Compound & Space group & System & Theory & Remark & Result & experiment \\
\hline
(001) In surface & No. 229 & 11.5 Å thick & PET-MAD-S 1.6 (machine-learned potential) & - & surface energy per unit area 0.5 J/m² & In (I4/mmm): mean surface energy = 0.63 J/m² (generally measured just below melting point) \\
Fe4Co & I4/mmm & (001) surface, 7.1 Å film & AM05 & - & net spin moment 2.6 μB/atom & - \\
(100) orthorhombic MoGe₂ surface & - & 6.3 Å thick & r2SCAN meta-GGA & - & work function φ 4.8 eV & - \\
α-GeS & - & 2D slab, number of layers: 4 & HSE06@PBE & - & calculated band gap 1.9 eV & GeS (Pnma): band gap = 1.6 eV (nanostructure, 60 layers, absorption edge) \\
Sc3In2N5 & C2/m & Cd substituting for In, 12.5% Cd & HSE06 hybrid DFT & doubtful: the moment doesn't fit the electron count, so bands are partly filled on this k-mesh & calculated max. energy gap near E_F 2.503 eV; calculated E_LUMO − E_HOMO 0.000 eV; total spin moment m_s of the cell 0.500 μB; largest single-site spin moment (m_max) 0.080 μB & - \\
Ge₂As₂Te₅ & No. 164 & neutral Vac_Te defect (next to 3 As), 36-atom simulation cell, with respect to the elemental phases & rVV10 & - & defect formation enthalpy ΔH_f 1.6 eV & - \\
Ge₃N₄ & No. 220 & - & revTPSS & doubtful & orientationally averaged effective hole mass (harmonic average) 1.450 m_0 & - \\
HfTiSbP & No. 186 & - & DFT (PBE) & - & atomic volume 19 Å³ per atom & - \\